LiAg2GaF6 in P2_1/c, monoclinic by DFT-r2SCAN -> average volume per atom 12 Å^3/atom
Pb2Zr11N10 in R-3m by DFT-r2SCAN -> average volume per atom 14 Å^3/atom
Mg3Pt6HgGa2 in I4/mmm by DFT-PBEsol -> average volume per atom 15 Å^3/atom
Sr3EuSn12O16 in P-6, hexagonal by DFT-r2SCAN -> average volume per atom 18 Å^3/atom
ZrN in P63/mmc by DFT-r2SCAN -> average volume per atom 12 Å^3/atom [lab value: ZrN (Fm-3m): volume 11.99 Å³/atom (diffraction)]
Zr9Pb2C8 in P-3m1, trigonal by DFT-r2SCAN -> average volume per atom 15 Å^3/atom
Ti8MoC6Sb2 in Cm by DFT-r2SCAN -> average volume per atom 14 Å^3/atom
AgZnF4 in P21/c by DFT-r2SCAN -> average volume per atom 13 Å^3/atom
ZrGaGe2 in Cmcm, orthorhombic by DFT-r2SCAN -> average volume per atom 18 Å^3/atom
Cd3S2Cl2 in I213 by r2SCAN+rVV10 -> average volume per atom 24 Å^3/atom
La7MgMn4Fe3O24 in R3 by r2SCAN+U -> average volume per atom 12 Å^3/atom
Ni3Sn-type LaAl3 in P63/mmc by DFT-r2SCAN -> average volume per atom 22 Å^3/atom
Sc4GaS2 in Cmcm, orthorhombic by DFT-r2SCAN -> average volume per atom 20 Å^3/atom
K5LiCa3Ge6As12 in P-62m, hexagonal by DFT-r2SCAN -> average volume per atom 28 Å^3/atom
B3AsP2 in P3m1 by r2SCAN+rVV10 -> average volume per atom 12 Å^3/atom
BiSbTe3 in P2/m, monoclinic by r2SCAN+rVV10 -> average volume per atom 34 Å^3/atom